[GGA-PBEsol] RbScO₂ (P4/nmm), P = 3 GPa: cell volume per atom = 16.6 Å³ per atom; vs observed: RbScO2 (P63/mmc) at ambient pressure: volume = 14.63 Å³/atom (diffraction)